DFT results

When olivine-type Ca2SiSe4 (temperature: 300) is calculated with PBEsol, the c-axis lattice thermal conductivity at 300 K (BTE, PBEsol) is 2.33 W/mK.
Experimentally, BaGa2GeSe6 (R3) has a thermal conductivity of 0.76 W/(m K) (along c, 298 K). When BaGa2GeSe6 (space group P1, no. 1) (temperature: 300) is calculated with PBEsol, the c-axis lattice thermal conductivity at 300 K (BTE, PBEsol) is 0.57 W/mK.
When CaAl4O7 (space group C2/c) (temperature: 300) is calculated with PBEsol, the c-axis lattice thermal conductivity at 300 K (BTE, PBEsol) is 7.07 W/mK.
Experimentally, CuGaTe2 (I-42d) has a thermal conductivity of 5.5 W/(m K) (polycrystal, 97% dense, 300 K, absolute steady-state method). When chalcopyrite CuGaTe2 (space group I-42d, no. 122) (temperature: 300) is calculated with PBEsol, the c-axis lattice thermal conductivity at 300 K (BTE, PBEsol) is 12.91 W/mK.